Calculated properties

DFT (r2SCAN) run on Mg(BrO3)2 in P-3 finished: atomic volume = 14.2 Å³/atom
DFT (r2SCAN) run on BaMg5Sb4 in Pmmn finished: atomic volume = 30.2 Å³/atom
optB88-vdW run on MoSCl in P-1 finished: atomic volume = 19.8 Å³/atom
DFT (r2SCAN) run on La3Ag4Si4 in Immm finished: atomic volume = 22.0 Å³/atom
DFT (r2SCAN) run on YZnAl in Cmcm finished: atomic volume = 19.5 Å³/atom
DFT (r2SCAN) run on LiPd2Zn in Fm-3m, no spin finished: atomic volume = 13.4 Å³/atom
r2SCAN+rVV10 run on CsTaSe5 in P21 finished: atomic volume = 31.5 Å³/atom
DFT (r2SCAN) run on Y2In3N5 in P21 finished: atomic volume = 16.5 Å³/atom
DFT (r2SCAN) run on Ba8(O2)9 in Immm finished: atomic volume = 16.4 Å³/atom
r2SCAN+rVV10 run on BaAl2Te4 in Cccm finished: atomic volume = 35.2 Å³/atom; vs measured: BaAl2Te4 (P4/nbm): volume = 34.77 Å³/atom (diffraction)
DFT (r2SCAN) run on LiCoBe4 in F-43m, spin-unpolarized finished: atomic volume = 8.8 Å³/atom
DFT (r2SCAN) run on Lu3Pt5Al6 in R-3m finished: atomic volume = 18.8 Å³/atom